Simulation summary

Calculations on ZnSn4Se5 (I4/mmm) with PET-OMAD-S (machine-learned potential) yield a V/N of 25.0 Å³/atom. With SevenNet-l3i5 (machine-learned potential), we obtain for cubic lanthanum aluminium oxide a V/N of 11.1 Å³/atom. In experiments on LaAlO3 (Pm-3m), the volume is 11.08 Å³/atom (diffraction). Calculations on WAl2 (P63/mmc) with MACE-MPA-0 (machine-learned potential) yield a V/N of 17.2 Å³/atom. With DFT-PBEsol, we obtain for Al6ZnHg (P4/mmm) (+2.4% biaxial strain in the (110) plane) a V/N of 17.1 Å³/atom. Calculations on PtPdTe2 (Pmmm) (-1.5% uniaxial strain along [001]) with PET-OMat-S (machine-learned potential) yield a V/N of 27.5 Å³/atom. With DFT-PBE, we obtain for Sn2GeSi (Pm) a V/N of 28.7 Å³/atom. With DFT-PBEsol, we obtain for Al2Cu (I4/mmm) (at 6 GPa) a V/N of 13.6 Å³/atom. Measurements on Al2Cu (I4/mcm) at ambient pressure find a volume of 14.96 Å³/atom (diffraction). With MACE-MPA-0 (machine-learned potential), we obtain for NiPd2PtSi4 (Pm) (-1.5% biaxial strain in the (001) plane) a V/N of 14.0 Å³/atom. Calculations on Co3Ru3MoTi (P4mm) (at 4 GPa) with DFT-r2SCAN yield a V/N of 12.5 Å³/atom. With DFT-r2SCAN, we obtain for TiC3O8 (Cmmm) a V/N of 8.9 Å³/atom. Calculations on SiGe (Ama2) with Tersoff (force field) yield a V/N of 21.3 Å³/atom. With SevenNet-l3i5 (machine-learned potential), we obtain for B20 iron monosilicide a V/N of 11.0 Å³/atom. Calculations on bcc elemental lithium (started as bcc) with PBE+D3(BJ) yield a V/N of 19.0 Å³/atom. In the lab, it shows a volume of 21.05 Å³/atom (20 K, diffraction). With DFT-r2SCAN, we obtain for InSc5N6 (C2/m) a V/N of 11.6 Å³/atom. With DFT-PBEsol, we obtain for InGaSTe (Pmn21) (-1.5% uniaxial strain along [100]) a V/N of 25.0 Å³/atom. Calculations on copper silver sulfide (Cmcm) (-2.4% biaxial strain in the (010) plane) with PET-OMAD-S+D3(BJ) (machine-learned potential) (remark: doubtful: it relaxed to a cell whose proportions differ from the given one's by over 8%) yield a V/N of 15.7 Å³/atom. Measurements on unstrained AgCuS (Cmcm) find a volume of 18.00 Å³/atom (diffraction). With DFT (LDA), we obtain for MgZn3SSe3 (Pm) (+1% biaxial strain in the (001) plane) a V/N of 21.9 Å³/atom. Calculations on Na3PAs2Br2 (Fmm2) with PET-OMAD-S (machine-learned potential) yield a V/N of 29.1 Å³/atom. With PET-OMat-S (machine-learned potential), we obtain for Ag3InO2 (R-3m) (at 7.5 GPa) a V/N of 17.4 Å³/atom. With revPBE, we obtain for bcc elemental bismuth a V/N of 32.1 Å³/atom. When Bi (R-3m) is measured, the volume is 35.39 Å³/atom (diffraction). Calculations on Ge3Si5 (Pmm2) (+1.5% biaxial strain in the (001) plane) with GFN1-xTB (tight binding) yield a V/N of 23.2 Å³/atom. With MS2, we obtain for AlCuNF (P3m1) a V/N of 11.8 Å³/atom. With DFT-PBEsol, we obtain for Ag2W3 (Fmmm) (+2.4% biaxial strain in the (100) plane) a V/N of 16.4 Å³/atom. With GFN1-xTB (tight binding), we obtain for C7Si5 (C2) a V/N of 10.3 Å³/atom.